DFT results

crystal	symmetry	system	expt.	functional	remark	result
silver	Fm-3m	-	Poisson's ratio = 0.364 (293 K), longitudinal speed of sound = 3600 m/s (typical value), transverse speed of sound = 1590 m/s (from measured elastic properties), Debye temperature = 225 K (fcc)	r²SCAN	-	Poisson's ratio from the Hill-averaged bulk and shear moduli 0.368; aggregate compressional wave velocity V_P 3.747 km/s; transverse elastic wave velocity in the polycrystal 1.714 km/s; Debye characteristic temperature from elastic data 222.3 K
Pd8PI	P-4	-	-	PET-MAD-S 1.6 (machine-learned potential)	-	volume per atom 16.4 A^3/atom
zinc tantalate	P4_2/mnm	-	ZnTa2O6 (Pbcn): band gap = 4.36 eV	HSE06@PBE	-	calculated band gap 4.71 eV
Ba4TlCdSn2	R-3m	-	-	LDA	-	density of states N(E) averaged over approximately E_F ± 0.2 eV 0.734 states/eV per atom
MnFe2Co	P3m1	-	-	MACE-MPA-0 (machine-learned potential)	-	K_0 128 GPa
Ge3SSeTe	P3m1	-	-	GLLB-SC	-	calculated smallest valence-to-conduction band gap at the same k-point 0.508 eV
monoclinic silver orthovanadate	-	biaxially strained by -1.5% in the (001) plane	unstrained Ag3VO4 (C2/c): static permittivity = 13 (polycrystal, 92% dense, 298 K, AC impedance spectroscopy)	r²SCAN	-	ε(0) 10.5
SnSiO4	Pmn21	-	-	GW (G₀W₀@PBE)	-	calculated band gap 3.99 eV
Hf2S2TeSe	P3m1	biaxially strained by -1.2% in the (0001) plane	-	PBE+D3(BJ)	-	volume per atom 23.5 A^3/atom
AgCuCoSn	F-43m	-	-	GGA-PBEsol	-	volume per atom 14.7 A^3/atom
CuPt-ordered InAs0.5Sb0.5	-	-	-	GGA-PBE	-	mass density 5.411 g/cc; ⟨d_NN⟩ 2.722 Å; length of lattice vector a 4.521 Å; unit-cell edge length c 22.17 Å; mean distance d_avg of the 4 nearest atoms from the In site 2.771 Å
ordered Ga0.25In0.75Sb	Amm2	-	-	GGA-PBEsol	-	largest Sb–ligand distance in the first coordination shell 2.836 Å
Ba2SrTi3O9	Pmm2	-	-	HSE	-	calculated band gap 3.32 eV
Ga4B3P7	Cm	+1.5% axial strain in the [001] direction	-	PET-OMAD-S (machine-learned potential)	-	strain-induced change in total energy 2.392 meV atom⁻¹; tension-positive uniaxial stress 3.188 GPa
galena (PbS)	Fm-3m	+4.5% uniaxial strain along [110], other dimensions held	unstrained PbS (Fm-3m): band gap = 0.41 eV (direct)	GGA-PBE	-	calculated band gap 0.43 eV
ZrWN2	P3m1	-	-	r²SCAN	-	volume per atom 11.1 A^3/atom
ZrSnGe4Si2O16	Cm	-2.4% axial strain in the [001] direction	-	r²SCAN	-	length of lattice vector a 8.970 Å; unit cell dimension b 5.869 Å; unit-cell edge length c 9.752 Å; mass density 5.854 g/cc; ⟨d_NN⟩ 1.853 Å; distance from zirconium to the closest atom in its first coordination shell 2.010 Å
ordered Sn0.25Si0.75	P-4m2	-	-	GFN1-xTB (tight binding)	-	c44 38.25 GPa; Poisson's ratio from the Hill-averaged bulk and shear moduli 0.322; empirically predicted hardness H_V 4.908 GPa; aggregate compressional wave velocity V_P 5.949 km/s; transverse elastic wave velocity in the polycrystal 3.050 km/s; Debye characteristic temperature from elastic data 352.0 K
fluorite-type platinum dialuminide	-	-	a = 5.922 Å (cubic), density = 7.963 g/cm³ (X-ray)	GGA-PBE	-	length of lattice vector a 5.945 Å; mass density 7.874 g/cc; ⟨d_NN⟩ 2.574 Å; distance from aluminum to the closest atom in its first coordination shell 2.574 Å; largest Al–ligand distance in the first coordination shell 2.574 Å
SrCaTiO4	I4mm	-3% biaxial strain in the (001) plane	-	RPBE	-	calculated smallest valence-to-conduction band gap at the same k-point 2.234 eV
Cd2AgAl	F-43m	-	-	PET-MAD-S 1.6 (machine-learned potential)	-	lowest ω_opt(Γ) (< 0 if imaginary) 67.95 cm-1
ordered Hf0.5Ti0.5S2	P2_1/m	-	-	GGA-PBEsol	-	volume per atom 18.1 A^3/atom
Sr2TiSnO6	I4/m	-	-	GLLB-SC	-	electron effective mass m* 0.68 m_e
PdPbBi	I4mm	+1.5% biaxial strain in the (001) plane, other dimensions held	-	PBE+D3(BJ)	-	⟨d_NN⟩ 2.963 Å; distance from bismuth to the closest atom in its first coordination shell 2.929 Å; largest Bi–ligand distance in the first coordination shell 2.929 Å
A-type gadolinium oxide	-	-	Gd2O3 (Ia-3): highest zone-centre phonon = 569 cm⁻¹ (powder, Raman)	GGA-PBE	without LO-TO splitting	ω_max(Γ) 452 cm-1
CaMn2As2	P-3m1	biaxially strained by +2% in the (0001) plane	-	revPBE	-	magnetic moment 0.00 Bohr magnetons per atom
In5AlP5As	P3m1	-	-	HSE03	-	calculated smallest valence-to-conduction band gap at the same k-point 1.153 eV
LiBaGaP2	I-4m2	-	-	PBE+D3	-	volume per atom 21.1 A^3/atom
ZrCuHg2	F-43m	-	volume = 21.07 Å³/atom (diffraction)	GGA-PBEsol	-	volume per atom 18.2 A^3/atom
InGa2Al2Sb5	Cm	biaxially strained by +1.6% in the (010) plane	-	GGA-PBE	-	largest Ga–ligand distance in the first coordination shell 2.744 Å; out-of-plane strain ε_⊥ for the (010) orientation -0.840 %
CuAlBr4	Cmmm	-	CuAlBr4 (P-42c): optical gap = 4.39 eV (powder, diffuse reflectance onset)	r2SCAN+D3(BJ)	-	calculated band gap 0.88 eV
Cu2Cd2N	P4/mmm	-	-	PET-OMat-S (machine-learned potential)	-	c44 3.39 GPa; frequency of the highest optical mode at Γ in the computed cell 553.6 cm-1; Poisson's ratio from the Hill-averaged bulk and shear moduli 0.388